Formula & Symmetry & System & Method & Remark & Result & experiment \\
\hline
orthorhombic Mo3RuIrPt & Amm2 & neutral Ru-site vacancy (VRu) (site 2 of 2), 36-atom cell, μ_i = μ_i(pure element) & N12 & doubtful: it includes the strain energy of another functional's geometry & defect formation enthalpy ΔH_f 3.49 eV & - \\
trigonal Hf3RhCu2Al3 & P31m & neutral Al-on-Cu antisite (AlCu), 54-atom cell, μ_i = μ_i(pure element) & GGA-PBEsol & - & defect formation enthalpy ΔH_f -0.32 eV & - \\
cubic BeCd3S4 & P-43m & As replacing S (AsS), 1 in every 16 substituted & PET-OMat-S (machine-learned potential) & - & substitutional energy 2.09 eV & - \\
Sc3C & R-3m & (11-20) surface, 9.8 Å film & MACE-MPA-0 (machine-learned potential) & - & γ_surf 1.39 J/m2 & - \\
hexagonal RhPdAs (10-10) & P-62m & 11.1 Å thick film & HSE06 hybrid DFT & - & calculated VBM–CBM gap 0.00 eV & - \\
monoclinic WGeAs (110) & C2/m & 12.1 Å thick film & r2SCAN meta-GGA & - & vacuum work function 4.95 eV & - \\
DyCo2Si2 & I4/mmm & (100) surface, 7.7 Å film & GGA-PBEsol & - & mean density of states in a window of roughly ±0.2 eV centred on E_F 1.865 states/eV per atom; spin polarization ratio near the Fermi energy -59.88 %; largest atomic spin magnetic moment 4.770 μB & - \\
orthorhombic Cd3ZnO4 & Pmn2_1 & S replacing O (SO) (site 2 of 3), 1 in every 16 substituted & HSE06 hybrid DFT & - & calculated largest energy gap near the Fermi level 1.268 eV; calculated occupied-unoccupied gap 1.268 eV & undoped Cd3ZnO4 (alloy, Fm-3m): optical gap = 2.8 eV \\
orthorhombic BaSr2Zn4 & Immm & - & GGA-PBEsol & - & formation energy per atom -0.16 eV per atom & - \\
triclinic Ag4Al7 & P1 & neutral Al-on-Ag antisite (AlAg) (site 3 of 4), 33 atoms/cell & GGA-PBEsol & - & mean density of states in a window of roughly ±0.4 eV centred on E_F 0.313 states/eV per atom & - \\
Rb2ZrBr6 & I4/m & K substituting for Rb, 1 in 8 & HSE06 hybrid DFT & - & calculated largest energy gap near the Fermi level 3.963 eV; calculated occupied-unoccupied gap 3.963 eV & - \\
InGaBP3 & Cm & neutral H interstitial, 36-atom cell & DFT-LDA & doubtful: the moment doesn't fit the electron count, so bands are partly filled on this k-mesh & calculated largest energy gap near the Fermi level 0.300 eV; calculated occupied-unoccupied gap 0.000 eV & - \\